Simulation summary

According to bond-order (force field), ZnTe (R3m) has an atomic volume of 27.4 Å³ per atom. Experiment gives ZnTe (F-43m) a volume of 28.22 Å³/atom (diffraction).
At the GGA-PBEsol level, YSeH (P-6m2) shows an atomic volume of 16.0 Å³ per atom.
According to r2SCAN meta-GGA, NaSbF6 (Fm-3m) (at 3 GPa) has an atomic volume of 16.3 Å³ per atom. In experiments on NaSbF6 (Fm-3m) at ambient pressure, the volume is 17.13 Å³/atom (diffraction).
At the AM05 level, Hg (P6/mmm) shows an atomic volume of 25.1 Å³ per atom. When Hg (P21/c) is measured, the volume is 45.13 Å³/atom (diffraction).
According to r2SCAN+rVV10, TiMoN2 (Imm2) (-1.6% biaxial strain in the (001) plane) has an atomic volume of 9.5 Å³ per atom.
At the GGA-PBE level, AlB2-type VB2 (P6/mmm) shows an atomic volume of 7.9 Å³ per atom. Experiment gives VB2 (P6/mmm) a volume of 7.93 Å³/atom (295 K, diffraction).
According to DFT-LDA, Nb2MoRu (P4/mmm) has an atomic volume of 15.5 Å³ per atom.
At the GGA-PBEsol level, 2H-AlN shows an atomic volume of 10.5 Å³ per atom. In experiments on AlN (P63mc), the volume is 10.43 Å³/atom (diffraction).
According to r2SCAN meta-GGA, hcp Cd (at 1 GPa) has an atomic volume of 21.6 Å³ per atom. Experiment gives Cd (P63/mmc) at ambient pressure a volume of 21.59 Å³/atom (diffraction).
According to MS2, OsSi (Pm-3m) has an atomic volume of 12.6 Å³ per atom. As measured, OsSi (P213) has a volume of 13.22 Å³/atom (diffraction).
According to GGA-PBEsol, LiC (Immm) (at 2 GPa) has an atomic volume of 11.1 Å³ per atom. Measurements on LiC (Immm) at ambient pressure find a volume of 11.99 Å³/atom (diffraction).
According to DFT-LDA, half-Heusler LiMgN has an atomic volume of 9.9 Å³ per atom.
At the SevenNet-l3i5 (machine-learned potential) level, TiIn2 (P4/mmm) shows an atomic volume of 24.6 Å³ per atom.
At the GGA-PBEsol level, GaScIn2N4 (R-3m) shows an atomic volume of 11.5 Å³ per atom.
At the DFT-LDA level, AlBN2 (R3m) shows an atomic volume of 8.0 Å³ per atom.
According to GGA-PBEsol, fluorite CdF2 (Fm-3m) (at 10 GPa) has an atomic volume of 12.1 Å³ per atom. When CdF2 (Fm-3m) at ambient pressure is measured, the volume is 13.03 Å³/atom (diffraction).